Simulation summary

HSE gives Cs2Zr(IO3)6 (No. 148) a calculated energy band gap of 4.76 eV.

HSE predicts that ScCo4In (No. 186) has a calculated energy band gap of 0.00 eV.

HSE predicts that CaY2Se4 (Imma) has a calculated energy band gap of 1.87 eV.

HSE gives Ca8Bi5Sb (I-4) a calculated energy band gap of 0.00 eV.

r²SCAN+rVV10 gives Sr3Ca4Bi4 (Immm) a calculated energy band gap of 0.00 eV.

r²SCAN predicts that Mg2PaN3 (No. 71) has a calculated energy band gap of 1.98 eV.

As measured, CsSbS6 (P21/c) has an optical gap of 2.25 eV (at an unstated temperature). HSE predicts that CsSbS6 (No. 14) has a calculated energy band gap of 2.31 eV.

r²SCAN+rVV10 gives BaCuPuTe3 (No. 63) a calculated energy band gap of 0.30 eV.